Computed values

When Na$_{2}$PuCl$_{6}$ (C2/m) is calculated with LDA+U+SOC, the magnetic moment is 0.40 μB per atom.
When rutile VO2 (P42/mnm) is calculated with RPA@r²SCAN, the formation energy is -2.44 eV per atom. As measured, VO2 (P42/mnm) has a formation enthalpy of -713 kJ/mol (tetragonal).
When AlSBr (C2/m) is calculated with HSE06+D3, the calculated smallest direct gap is 4.376 eV and the energy relative to the P21/m structure is -5.80 meV/atom.
When MnPt$_{4}$Li$_{3}$ (Pmmm) is calculated with PBEsol+DMFT, the calculated band gap is 0.00 eV.
When FePt$_{3}$ (R-3m) (on the lattice of MoPt3) is calculated with r2SCAN meta-GGA, the longitudinal speed of sound in a polycrystal is 3.960 km/s, the transverse speed of sound in a polycrystal is 1.876 km/s and the elastic Debye temperature is 253.2 K.
We ran HSE06 hybrid DFT on Hf$_{3}$TaSe$_{7}$Te (P3m1) (remark: doubtful: it includes the strain energy of another functional's geometry) and found that its formation energy is -1.30 eV per atom.
When LaAgIn5 (P4/mmm) (-2.25% biaxial strain in the (001) plane, other dimensions held) is calculated with HSE06 hybrid DFT, the calculated band gap is 0.00 eV.
When CsAuTeSe$_{2}$ (C2/c) is calculated with DFT (PBEsol) (remark: without LO-TO splitting), the highest zone-center phonon is 228 cm⁻¹.
When La$_{5}$TlSe$_{4}$ (I4/m) is calculated with r2SCAN meta-GGA, the calculated band gap is 0.00 eV.
We ran DFT-LDA on NpNi$_{2}$Ge$_{2}$ (P4/mmm) (+1.5% uniaxial strain along [001]) (remark: doubtful: the result may owe much to the strain of another method's geometry) and found that its density of states within about 0.4 eV of the Fermi level is 1.872 states/eV per atom.
When reidite (ZrSiO4) (I41/a) (+1.5% biaxial strain in the (110) plane) is calculated with r2SCAN meta-GGA, the volume is 10.1 Å³ per atom. Measurements on unstrained ZrSiO4 (I41/a) find a volume of 9.81 Å³/atom (diffraction).
When NiAg$_{2}$CuO$_{4}$ (P2/m) is calculated with MS0, the magnetic moment is 0.34 μB per atom.